HSE run on Al3NPAs [P3m1, #156], +2.4% uniaxial strain along [0001] finished: computed energy band gap = 0.00 eV
r2SCAN+SOC run on CuAu-ordered GaAs0.5Sb0.5 [P-4m2, #115], -1.2% biaxial strain in the (001) plane (remark: doubtful: the gap is so narrow that the bands may be crossed or inverted) finished: computed energy band gap = 0.11 eV [experimental value: unstrained GaAs0.5Sb0.5 (alloy, F-43m): band gap 0.81 eV]
LDA run on AlBN2 [R3m, #160], +1% biaxial strain in the (0001) plane finished: computed energy band gap = 3.11 eV
LAK run on NiPt7Si8 [Pm, #6] finished: computed energy band gap = 0.00 eV
revPBE run on La11Ni4In9 [Cmmm] finished: computed energy band gap = 0.00 eV
SCAN run on BiRuFe2O6 [R3, #146], at 5 GPa (remark: not the ground state) finished: computed energy band gap = 0.00 eV
B3PW91 run on ε-indium monoselenide, +1% biaxial strain in the (0001) plane finished: computed energy band gap = 1.15 eV [experimental value: unstrained InSe (P-6m2): band gap 1.31 eV (4 K, near-band-edge photoluminescence peak)]
HSE03 run on In3GaTe2Se2 [P3m1], +0.5% uniaxial strain along [1-100] finished: computed energy band gap = 0.63 eV
GGA-PBE run on Zr2Tl3Al3 [P-4m2, #115] finished: computed energy band gap = 0.00 eV
GGA-PBEsol run on CSi3O8 [C2, #5] finished: computed energy band gap = 5.81 eV
PBE0@PBE run on SrCaSn2O6 [I-42m, #121] finished: computed energy band gap = 4.40 eV
HSE run on GaSbSeTe2, sheet finished: computed energy band gap = 0.64 eV
GW (G0W0 from PBE) run on ordered Ga0.25Al0.75N [P-4m2, #115], -3.6% biaxial strain in the (110) plane finished: computed energy band gap = 4.41 eV [experimental value: Ga0.25Al0.75N (alloy, wurtzite, P63mc): band gap 5.25 eV (film, 300 K, deep-UV photoluminescence)]
HSE06@PBE run on KInP2S7 [C2, #5] finished: computed energy band gap = 3.13 eV
GGA-PBEsol run on SrCaTi2O6 [P4/mmm, #123] finished: computed energy band gap = 1.80 eV
PBE0@PBE run on Ge3Si3N8 [Imm2], +3% biaxial strain in the (001) plane finished: computed energy band gap = 3.78 eV
GGA-PBEsol run on Zr2Nb2WC5 [R-3m, #166] finished: computed energy band gap = 0.00 eV
r2SCAN+rVV10 run on InB2As3 [Fmm2, #42] finished: computed energy band gap = 0.00 eV
PBE0@PBE run on ordered Bi2S1.5Se1.5, sheet finished: computed energy band gap = 2.12 eV
SCAN run on Sc2GaAlN4 [P3m1, #156], at 3 GPa finished: computed energy band gap = 2.96 eV
HSE run on LuInGa2O6 [P-3m1, #164] finished: computed energy band gap = 3.61 eV
GGA-PBEsol run on CuNiSe2 [P3m1, #156], -1% biaxial strain in the (0001) plane finished: computed energy band gap = 0.00 eV
HSEsol run on Sn3GeSi8 [Cm], +2% uniaxial strain along [010] finished: computed energy band gap = 0.27 eV
GGA-PBEsol run on CuScF4 [R-3m, #166], on the lattice of CuTlF4 finished: computed energy band gap = 0.63 eV
GGA-PBEsol run on HfGeSi2O8 [I-4m2, #119], -2% biaxial strain in the (001) plane finished: computed energy band gap = 1.75 eV
HSE06@PBE run on GaAl4As5 [Cm], on the lattice of GaAl4P5 finished: computed energy band gap = 1.87 eV
LDA run on Ta3Nb4N7 [C2/m, #12], at 1.5 GPa finished: computed energy band gap = 0.00 eV
HSEsol run on Cu2ZnSnSe4 [I-42m], -3% uniaxial strain along [001] finished: computed energy band gap = 0.44 eV [experimental value: unstrained Cu2ZnSnSe4 (kesterite, I-4): band gap 1.0 eV (approximate value)]
PBE0@PBE run on GaAl5P3As3 [Cm, #8] finished: computed energy band gap = 2.76 eV
HSE06@PBE run on ordered In0.5Ga0.5N [P3m1, #156], +1.2% shear strain between [0001] and [1-100] finished: computed energy band gap = 1.34 eV [experimental value: In0.5Ga0.5N (alloy, wurtzite, P63mc): band gap 1.75 eV (film, 295 K, optical absorption)]
GW (G0W0 from PBE) run on 1T-tin diselenide [P-3m1, #164] finished: computed energy band gap = 1.15 eV [experimental value: band gap 1.03 eV]
GGA-PBE run on Ga2AlAs3 [P3m1], P3m1 order with 33% unlike pairs finished: computed energy band gap = 0.46 eV